Calculated properties

Compound, Space group, Method, Result, lab value
Mg₂ScPd, #216, MACE-MPA-0 (machine-learned potential), lowest optical-branch frequency at the BZ center (negative for an imaginary mode) 78.78 cm⁻¹, -
YScCu₂, #123, DFT (PBEsol), single-crystal elastic constant C13 65.98 GPa; single-crystal elastic constant C33 135.7 GPa; single-crystal elastic constant C44 39.77 GPa; direction-averaged Drude plasma frequency 4.739 eV; in-plane Drude plasma frequency 5.020 eV; Drude plasma energy ħω_p along the c axis 4.120 eV, -
LiMgP, P63mc, WC, calculated bandgap energy 1.65 eV, LiMgP (F-43m): band gap 2.43 eV (optical)
Zr₄FeNi, #123, DFT (LDA), total magnetic moment per atom 0.05 Bohr magnetons per atom, -